Computed values

1. Sc3HfN4 (space group Cmmm): the Boltzmann equation for a metal (r2SCAN, scaled by Ziman's formula, with PBEsol's spin-orbit correction) phonon-limited resistivity at 77 K by Ziman's formula in r2SCAN, with any correction for spin-orbit coupling 0.43 μΩ cm
2. AgScTeSe (space group P3m1, No. 156): HSE06 calculated band gap 0.93 eV
3. Ta₂WSi₆ (space group I4/mmm, No. 139): r2SCAN+rVV10 volume 14.0 Å³ per atom
4. LaCoS (space group F4̄3m, No. 216): HSE06 calculated band gap 1.09 eV
5. TlPb (space group P6₃/mmc, No. 194): r²SCAN bulk modulus 38 GPa
6. YNb₃O₆ (space group P6₃22, No. 182): G0W0@r2SCAN (with r2SCAN's spin-orbit coupling added) calculated least direct gap by G0W0 with spin-orbit coupling 2.19 eV, calculated excess of the least direct gap over the band gap by G0W0 with spin-orbit coupling 0.02 eV
7. Cu2ZrTe2Se (space group C2/m), (40-1) surface: r²SCAN surface energy 0.23 J/m²
8. In2AsP (space group I-42d): r2SCAN+rVV10 volume 26.8 Å³ per atom
9. Ti3Cu3O (space group Fd-3m), start: r²SCAN: G0W0@r2SCAN lifetime of electrons at 2 eV by G0W0 3.0 fs, inelastic mean free path of electrons at 2 eV by G0W0 0.3 nm, lifetime of holes at 2 eV by G0W0 5.8 fs, inelastic mean free path of holes at 2 eV by G0W0 0.5 nm, inelastic mean free path of electrons at 5 eV by G0W0 0.3 nm
10. Mn₂FeN₃ (space group I4/mmm, No. 139): r²SCAN net magnetic moment 0.00 μB per atom
11. Ba₂Te₇O₁₆ (space group P2, No. 3): HSE06 calculated band gap 2.73 eV
12. Te8S (space group C2), temperature: 900, bands: hse06, carriers: electrons, doping: 19: strained cells' stresses (r2SCAN+rVV10) longitudinal modulus, as AMSET was given it 42 GPa
13. LiTiAlB₆ (space group P6mm, No. 183): r²SCAN volume 8.7 Å³ per atom
14. Zn₄B₆O₁₂Se (space group I4̄3m, No. 217), (310)-oriented surface: r²SCAN (remark: may be polar) surface energy 1.31 J/m²
15. CuZnAuSiTe4 (space group I-4): r²SCAN volume 27.9 Å³ per atom
16. As2Te3 (space group P21/c): r2SCAN+rVV10 bulk modulus 20 GPa [expt.: As2Te3 (C2/m): bulk modulus = 24 GPa (powder, high-pressure X-ray diffraction)]
17. LaCu₃O₄ (space group Pm3̄n, No. 223), (110)-oriented surface: r²SCAN surface energy 0.88 J/m²
18. In₃SnN₄ (space group P4̄3m, No. 215): r²SCAN volume 15.8 Å³ per atom
19. CuGaSnTe₄ (space group I4̄, No. 82), temperature: 600, bands: hse06, carriers: electrons, doping: 19: perturbation theory (r2SCAN) electronic permittivity, as AMSET was given it 12.2
20. Lu₄C₃ (space group I4̄3d, No. 220), (310)-oriented surface: r²SCAN (remark: may be polar) surface energy 1.74 J/m²
21. KLi₂Ba₃Cu₂Po₂Te₆ (space group Cmm2, No. 35), wavelength: 633, thickness: 10: r2SCAN, from the optical spectrum plasma energy of the free electrons 4.58 eV
22. ScTiPd₆ (space group Fm3̄m, No. 225), (110)-oriented surface: r²SCAN surface energy 1.93 J/m²
23. TaCu₃ (space group P4/mmm, No. 123): PBEsol bulk modulus 176 GPa
24. cubic cadmium(II) selenide (space group F4̄3m, No. 216): r2SCAN+rVV10 volume 28.4 Å³ per atom [expt.: CdSe (P63mc): volume = 28.05 Å³/atom (diffraction)]
25. Li₂Mg₁₂ScAlO₁₆ (space group R3̄m, No. 166): r2SCAN+rVV10 bulk modulus 161 GPa
26. barium iodate (space group Cc, No. 9): r2SCAN+rVV10 formation energy -1.18 eV per atom [expt.: Ba(IO3)2 (C2/c): formation enthalpy = -1.183 eV/atom (compiled standard thermochemical table)]
27. Be₁₂BC₅ (space group P3̄m1, No. 164): r²SCAN volume 6.9 Å³ per atom
28. Ba2TiO4 (space group P21/c): r²SCAN shear modulus 32 GPa, Young's modulus 82 GPa
29. BaCd₂Sb₂ (space group P3̄m1, No. 164): r²SCAN lattice thermal conductivity along a at 300 K by the Boltzmann equation in r2SCAN 2.96 W/(m K), lattice thermal conductivity along b at 300 K by the Boltzmann equation in r2SCAN 2.96 W/(m K), lattice thermal conductivity along c at 300 K by the Boltzmann equation in r2SCAN 1.70 W/(m K), free path beyond which half of the heat is carried at 300 K by the Boltzmann equation in r2SCAN 47.4 nm, mean lattice thermal conductivity with one isotope of each element at 300 K by the Boltzmann equation in r2SCAN 2.55 W/(m K), share of the heat-carrying phonons' scattering that is by four-phonon collisions at 300 K by the Boltzmann equation in r2SCAN 10.9 %
30. VOF3 (space group P-421m): r2SCAN+U+rVV10 bulk modulus 21 GPa
31. TiAuGa (space group F4̄3m, No. 216), temperature: 300: Boltzmann equation in PET-MAD, on a structure that the potential relaxed and DFT didn't share of the lattice thermal conductivity that is tunnelling between modes at 300 K by the Boltzmann equation in a learned potential 1.63 %, share of the heat-carrying phonons' scattering that is by four-phonon collisions at 300 K by the Boltzmann equation in a learned potential 7.9 %, free path beyond which half of the heat is carried at 300 K by the Boltzmann equation in a learned potential 159.7 nm, lattice thermal conductivity along a at 300 K by the Boltzmann equation in a learned potential 15.38 W/(m K), lattice thermal conductivity along b at 300 K by the Boltzmann equation in a learned potential 15.38 W/(m K), lattice thermal conductivity along c at 300 K by the Boltzmann equation in a learned potential 15.38 W/(m K)
32. CaLaVMoO₆ (space group P2₁, No. 4): r²SCAN largest atomic moment 1.25 μB, magnetisation 0.00 T, lead of parallel spins over the best other order -68 meV per magnetic atom